DFT results

[HSE06] Mo6BiSe8 (R-3), Ti substituting for Mo, 1 in 12 (remark: doubtful: the cells may differ in a second way, such as a distortion that only some of them made, so their differences needn't come from the stated change): substitution energy = -1.23 eV
[HSE06] AgP2BiS6 (P-1), Se substituting for S (site 2 of 6), 1 in 24: computed widest band gap in the vicinity of the Fermi level = 1.991 eV, computed E_gap (HOMO-LUMO) = 1.991 eV; vs observed: undoped AgP2BiS6 (P-1): band gap 1.7 eV (powder, 295 K, diffuse reflectance)